First-principles data

Compound	Space group	System	Theory	Remark	Result	experiment
ordered Hg<sub>0.2</sub>Zn<sub>0.8</sub>Se<sub>0.4</sub>Te<sub>0.6</sub>	R3m, no. 160	-	Stillinger-Weber (force field)	-	lowest q = 0 optical phonon frequency ν<sub>opt</sub> (minus sign if imaginary) 32.81 cm^-1	-
MoV<sub>3</sub>C<sub>4</sub>	Pmm2, no. 25	-	HSE	-	lowest q = 0 optical phonon frequency ν<sub>opt</sub> (minus sign if imaginary) 130.2 cm^-1	-
ordered Mg<sub>0.4</sub>Zn<sub>0.6</sub>Te	Imm2, no. 44	-	GGA-PBEsol	-	lowest q = 0 optical phonon frequency ν<sub>opt</sub> (minus sign if imaginary) 37.67 cm^-1; directionally averaged lattice thermal conductivity κ<sub>L</sub> at 300 K 8.267 W m-1 K-1; average lattice thermal conductivity of the isotopically pure crystal at 300 K 8.495 W m-1 K-1	-
tungstia (WO<sub>3</sub>)	P-42<sub>1</sub>m, no. 113	-1.5% isotropic strain within the (001) plane	MACE-MPA-0 (machine-learned potential)	-	lowest q = 0 optical phonon frequency ν<sub>opt</sub> (minus sign if imaginary) -100.5 cm^-1	-
CaRhNi	Imma, no. 74	-	GGA-PBEsol	-	lowest q = 0 optical phonon frequency ν<sub>opt</sub> (minus sign if imaginary) 116.6 cm^-1; λ<sub>e</sub>-ph 0.245; electronic mean free path at T = 300 K 7.569 nm	-
vanadium tetraphosphide (VP<sub>4</sub>)	C2/c, no. 15	-1.6% isotropic strain within the (100) plane	PET-OMat-S (machine-learned potential)	-	lowest q = 0 optical phonon frequency ν<sub>opt</sub> (minus sign if imaginary) 152.9 cm^-1	-
chalcopyrite magnesium silicon nitride	-	-	GGA-PBEsol	-	lowest q = 0 optical phonon frequency ν<sub>opt</sub> (minus sign if imaginary) 292.0 cm^-1; directionally averaged lattice thermal conductivity κ<sub>L</sub> at 300 K 58.84 W m-1 K-1; κ<sub>L</sub> perpendicular to c at 300 K 61.06 W m-1 K-1; c-axis lattice thermal conductivity at 300 K 54.39 W m-1 K-1; average lattice thermal conductivity of the isotopically pure crystal at 300 K 62.44 W m-1 K-1	MgSiN2 (Pna21): thermal conductivity = 23 W/(m K) (ceramic, 300 K), thermal conductivity = 23 W/(m K) (polycrystal, 300 K)
ZrSSe	P21/m	+1.5% biaxial strain in the (100) plane, other dimensions held	HSE06+D3	-	lowest q = 0 optical phonon frequency ν<sub>opt</sub> (minus sign if imaginary) 63.73 cm^-1	-
BaMnGe	P4/nmm	-	GGA-PBEsol	doubtful: it relaxed to a cell whose proportions differ from the given one's by over 8%	lowest q = 0 optical phonon frequency ν<sub>opt</sub> (minus sign if imaginary) 60.23 cm^-1	-
Ga<sub>3</sub>Al<sub>3</sub>P<sub>2</sub>Sb<sub>4</sub>	P3m1, no. 156	-	PET-OMat-S (machine-learned potential)	-	lowest q = 0 optical phonon frequency ν<sub>opt</sub> (minus sign if imaginary) 30.02 cm^-1	-
B2 IrAl	Pm-3m, no. 221	[001] axis strained uniaxially by -1.5%	GGA-PBEsol	-	lowest q = 0 optical phonon frequency ν<sub>opt</sub> (minus sign if imaginary) 295.9 cm^-1	-
RbHI<sub>2</sub>	I4/mcm, no. 140	lattice parameters set to CsHI<sub>2</sub> values	sX-LDA	-	lowest q = 0 optical phonon frequency ν<sub>opt</sub> (minus sign if imaginary) 24.49 cm^-1	-
In<sub>4</sub>As<sub>3</sub>Bi	P-43m, no. 215	-	HSE	-	lowest q = 0 optical phonon frequency ν<sub>opt</sub> (minus sign if imaginary) 42.69 cm^-1	-
Sc<sub>2</sub>Au<sub>2</sub>C	R-3m, no. 166	-	PET-OMat-S (machine-learned potential)	-	lowest q = 0 optical phonon frequency ν<sub>opt</sub> (minus sign if imaginary) 51.04 cm^-1	-
Rb2InBiI6	R3	-	optB88-vdW	-	lowest q = 0 optical phonon frequency ν<sub>opt</sub> (minus sign if imaginary) 26.37 cm^-1	-
Hf<sub>4</sub>GaSi	I422, no. 97	-	MACE-MPA-0 (machine-learned potential)	-	lowest q = 0 optical phonon frequency ν<sub>opt</sub> (minus sign if imaginary) 74.79 cm^-1	-
TaNb<sub>2</sub>Au<sub>3</sub>	P4/mmm, no. 123	-	GGA-PBEsol	-	lowest q = 0 optical phonon frequency ν<sub>opt</sub> (minus sign if imaginary) 66.78 cm^-1; phonon contribution to the basal-plane electrical resistivity at 300 K 11.90 μΩ-cm; c-axis resistivity due to electron-phonon scattering at 300 K 25.72 μΩ-cm; λ<sub>e</sub>-ph 0.589; electronic mean free path at T = 300 K 5.899 nm	-
EuGe2-type barium silicide	-	+1.5% isotropic strain within the (10-10) plane	HSE	-	lowest q = 0 optical phonon frequency ν<sub>opt</sub> (minus sign if imaginary) 133.4 cm^-1	-
L12 Ni<sub>3</sub>Fe	-	+2.4% isotropic strain within the (001) plane	LDA	-	lowest q = 0 optical phonon frequency ν<sub>opt</sub> (minus sign if imaginary) 178.7 cm^-1	-
YZr2N3	I4/mmm	+1% biaxial strain in the (001) plane, other dimensions held	HSE	-	lowest q = 0 optical phonon frequency ν<sub>opt</sub> (minus sign if imaginary) 178.0 cm^-1	-
Ti<sub>2</sub>Nb<sub>2</sub>C<sub>3</sub>N	Cmmm, no. 65	-	GGA-PBEsol	-	lowest q = 0 optical phonon frequency ν<sub>opt</sub> (minus sign if imaginary) 162.9 cm^-1	-
InAlP2	I-42d	+3% biaxial strain in the (001) plane	LDA	-	lowest q = 0 optical phonon frequency ν<sub>opt</sub> (minus sign if imaginary) 83.64 cm^-1	-
Ga<sub>4</sub>AlAs<sub>3</sub>N<sub>2</sub>	C2, no. 5	pressurized to 16 GPa	HISS	-	lowest q = 0 optical phonon frequency ν<sub>opt</sub> (minus sign if imaginary) 115.1 cm^-1	-
MnGaGe	P4/nmm	-	HSE	-	lowest q = 0 optical phonon frequency ν<sub>opt</sub> (minus sign if imaginary) 81.54 cm^-1	-
Ta10MoW	C2/m	+1.5% biaxial strain in the (001) plane, other dimensions held	EAM (force field)	-	lowest q = 0 optical phonon frequency ν<sub>opt</sub> (minus sign if imaginary) 72.99 cm^-1	-
Sc<sub>2</sub>PbSnO<sub>6</sub>	R3, no. 146	+3% equibiaxial strain in (0001), other strain components zero	HSE	-	lowest q = 0 optical phonon frequency ν<sub>opt</sub> (minus sign if imaginary) 64.93 cm^-1	-
Ba<sub>3</sub>Ca<sub>2</sub>SnS<sub>6</sub>	C2, no. 5	-	MACE-MPA-0 (machine-learned potential)	-	lowest q = 0 optical phonon frequency ν<sub>opt</sub> (minus sign if imaginary) 51.90 cm^-1	-
CsKS	R-3m, no. 166	-	GGA-PBEsol	-	lowest q = 0 optical phonon frequency ν<sub>opt</sub> (minus sign if imaginary) 47.92 cm^-1	-
mercuric cyanamide (HgCN<sub>2</sub>)	R-3m, no. 166	-	PET-OMAD-S (machine-learned potential)	-	lowest q = 0 optical phonon frequency ν<sub>opt</sub> (minus sign if imaginary) 81.44 cm^-1	-
SrBe<sub>2</sub>PAs	I4mm, no. 107	-	r²SCAN	-	lowest q = 0 optical phonon frequency ν<sub>opt</sub> (minus sign if imaginary) 94.85 cm^-1	-
Mg<sub>5</sub>Pt<sub>3</sub>	Cmmm, no. 65	-	PET-OMat-S (machine-learned potential)	-	lowest q = 0 optical phonon frequency ν<sub>opt</sub> (minus sign if imaginary) 54.39 cm^-1	-
Ti<sub>4</sub>IrAg	P4/mmm, no. 123	pressurized to 4 GPa	r²SCAN	-	lowest q = 0 optical phonon frequency ν<sub>opt</sub> (minus sign if imaginary) 90.59 cm^-1	-